TiCo3B in Pm-3m by hybrid DFT (HSE06) → E_f 0.05 eV per atom
Al2Ga2SiO8 in C2/m by r2SCAN+D3(BJ)-ATM (remark: doubtful: it includes the strain energy of another functional's geometry) → E_f -2.75 eV per atom
Sn2GeSi in Pmm2, orthorhombic by DFT (r2SCAN) → E_f 0.12 eV per atom
Pt2Au in P-3m1, trigonal by DFT (PBEsol) → E_f 0.04 eV per atom
Ba2Al3Ag in R-3m by DFT (r2SCAN) → E_f -0.21 eV per atom
TiYSi in P4/nmm, tetragonal by DFT (PBEsol) → E_f -0.72 eV per atom
B4PAsSb2 in Pmm2, orthorhombic by MS1 → E_f 0.12 eV per atom
RuMo3 in Immm, orthorhombic by RPA@r2SCAN → E_f 0.13 eV per atom
YScF6 in Fm-3m by hybrid DFT (HSE06) (remark: doubtful: it includes the strain energy of another functional's geometry) → E_f -4.28 eV per atom
TiSi3C4 in R3m, rhombohedral by PET-MAD-S 1.6 (machine-learned potential) → E_f -0.28 eV per atom
GaZr2P in Cmcm, orthorhombic by hybrid DFT (HSE06) → E_f -1.15 eV per atom
TiPt6Pd in P4/mmm by LAK (remark: doubtful: it includes the strain energy of another functional's geometry) → E_f -0.49 eV per atom
CaZnSi2 in R-3m by r2SCAN+D3(BJ)+SOC → E_f -0.12 eV per atom
Ni2Pd3Mg in P-3m1, trigonal by r2SCAN+rVV10 → E_f -0.19 eV per atom
indium monotelluride (InTe) in P-6m2, hexagonal by r2SCAN+D3(BJ) → E_f -0.45 eV per atom [experiment: InTe (I4/mcm): formation enthalpy = -17.2 kcal/mol (298 K)]
GaInCu2MgS5 in Cm, monoclinic by hybrid DFT (HSE06) → E_f -0.84 eV per atom
GaCuSeS in I2_12_12_1, orthorhombic by PET-MAD-S 1.6 (machine-learned potential) → E_f -0.65 eV per atom
NiBaPF in P4/nmm, tetragonal by WC → E_f -2.05 eV per atom
CsYRuH6 in F-43m by RPA@r2SCAN → E_f -0.19 eV per atom
Ga2AlPSb2 in P3m1 by DFT (PBEsol) → E_f -0.19 eV per atom
GeRu2O6 in P-31m, trigonal by DFT (LDA) (remark: doubtful) → E_f -1.50 eV per atom
HfRhP in P-62m by vdW-DF3-opt1 (remark: doubtful: it includes the strain energy of another functional's geometry) → E_f -1.21 eV per atom
Ag2NiY3 in P4/mmm, tetragonal by MACE-MPA-0 (machine-learned potential) → E_f -0.35 eV per atom
Ge3Si2C3 in Fmm2, orthorhombic by BEEF-vdW → E_f 0.33 eV per atom
Na3MnH6 in R-3 by DFT (PBEsol) → E_f -0.14 eV per atom
Ga3AlP2Bi2 in Amm2, orthorhombic by DFT (PBEsol) → E_f -0.08 eV per atom
Ga3In2P4Sb in R3m, rhombohedral by hybrid DFT (HSE06) → E_f -0.34 eV per atom
MgCaSrTeO6 in Cm, monoclinic by DFT (r2SCAN) → E_f -2.53 eV per atom
Al3Zn2CuY3 in P-62m, hexagonal by PET-OMAD-S (machine-learned potential) → E_f -0.49 eV per atom
Ni3Sn-type lanthanum trialuminide by DFT (PBEsol) → E_f -0.45 eV per atom [experiment: formation enthalpy = -176 kJ/mol, or -0.456 eV/atom (powder, direct calorimetry)]
Al2InScN4 in C2/m, monoclinic by LAK (remark: doubtful: it includes the strain energy of another functional's geometry) → E_f -1.06 eV per atom
Sn3La2SiSb2 in Fmmm, orthorhombic by DFT (r2SCAN) → E_f -0.48 eV per atom